First-principles data

TiMoSeS (P3m1), -1.5% uniaxial strain along [11-20]
functional: DFT (LDA)
density of states within about 0.2 eV of the Fermi level: 0.650 states/eV per atom
mean Fermi velocity: 3.963 10⁵ m/s
energy relative to the unstrained cell: 2.122 meV/atom
uniaxial stress, positive in tension: -3.066 GPa

ordered In0.875Al0.125N (Pm), +1% biaxial strain in the (001) plane
functional: DFT-PBE
volume: 15.5 Å³ per atom

ScIn2GaO6 (R3)
functional: rSCAN
remark: doubtful: it includes the strain energy of another functional's geometry
energy of formation: -2.37 eV per atom

ordered Hf0.5Zr0.25Ti0.25O2 (C222), +1.5% biaxial strain in the (001) plane, other dimensions held
functional: DFT-PBEsol
mean distance to the nearest neighbour: 2.022 Å
shortest distance from Ti to its first shell of neighbours: 1.971 Å
longest distance from Ti to its first shell of neighbours: 2.051 Å

4H-ZnS
functional: SevenNet-l3i5 (machine-learned potential)
energy relative to the R3m structure: 0.90 meV/atom

ordered NaCl0.5I0.5 (R-3m)
functional: HSE06@PBE
computed smallest direct gap: 4.223 eV

NbMo2CrN4 (P2/m), +0.75% uniaxial strain along [100]
functional: DFT-PBEsol
longest distance from Mo to its first shell of neighbours: 2.204 Å
mean transverse strain: -0.186 %

Al3B5P8 (Pmm2)
functional: DFT-r2SCAN
computed smallest direct gap: 1.259 eV

FeCo4Ni3 (P3m1), +3.6% shear strain between [11-20] and [1-100]
functional: DFT-PBEsol
mean distance to the nearest neighbour: 2.413 Å
shortest distance from Ni to its first shell of neighbours: 2.414 Å
longest distance from Ni to its first shell of neighbours: 2.490 Å

Ti2Ag (I4/mmm), -1.5% uniaxial strain along [110]
functional: EAM (force field)
lowest optical phonon at the zone centre (negative if imaginary): 105.5 cm⁻¹

Fe2CoNiB2 (Fmm2)
functional: r2SCAN+rVV10
density of states within about 0.2 eV of the Fermi level: 0.560 states/eV per atom
spin polarisation near the Fermi level: -56.93 %
largest spin moment on one atom: 2.411 μB

Cd2BVO6 (R3), on the lattice of Mg2BVO6
functional: DFT-PBEsol
hole mass (harmonic mean over directions): 1.734 m_e

BN (P-6m2), +2% biaxial strain in the (0001) plane
functional: r2SCAN+rVV10
strain normal to the (0001) plane: 0.112 %

PdNiAuAg (Cm)
functional: DFT (LDA)
net moment: 0.10 μB per atom

GaB3N2P2 (P-6m2)
functional: rev-vdW-DF2
mean electron mass: 0.36 electron masses

ordered Re3Si0.5Ge0.5C (P4/mmm)
functional: MS2
remark: doubtful: it includes the strain energy of another functional's geometry
energy of formation: 0.62 eV per atom

BaTiO3 (Pm-3m), on the lattice of BaZrO3
functional: DFT-PBE
remark: doubtful
mean electron mass: 0.69 electron masses
observed: unstrained BaTiO3 (P4mm): electron mass = 6.5 m_e

vacancy-ordered double perovskite Cs2SnI6, +1% uniaxial strain along [001]
functional: DFT-HSE06
computed smallest direct gap: 0.705 eV

Y3Sc4N7 (C2/m)
functional: DFT-PBE
lattice constant a: 11.01 Å
lattice constant b: 3.314 Å
lattice constant c: 9.965 Å
density: 5.000 g/cm³
mean distance to the nearest neighbour: 2.298 Å
β of the conventional cell: 95.88 °

SnSSe, 2D sheet
functional: DFT-PBE
lattice constant a: 3.785 Å
mean distance to the nearest neighbour: 2.657 Å
height between the outermost atoms: 3.074 Å
shortest distance from Sn to its first shell of neighbours: 2.627 Å
longest distance from Sn to its first shell of neighbours: 2.718 Å

InAl3P2As2 (R3m), -2.25% biaxial strain in the (0001) plane
functional: DFT-PBEsol
volume: 22.1 Å³ per atom

cubic LaGaO3
functional: DFT-HSE06
computed band gap: 4.68 eV
observed: LaGaO3 (Pnma): band gap = 4.4 eV

ordered GeS0.25Se0.625Te0.125 (Pm), -1% uniaxial strain along [100]
functional: rev-vdW-DF2
lattice constant a: 8.670 Å
lattice constant b: 3.907 Å
lattice constant c: 11.10 Å
density: 5.156 g/cm³
mean distance to the nearest neighbour: 2.551 Å
shortest distance from Te to its first shell of neighbours: 2.761 Å

BaPt2S3 (P41212), -0.8% biaxial strain in the (001) plane
functional: HSE06@PBE
computed smallest direct gap: 2.334 eV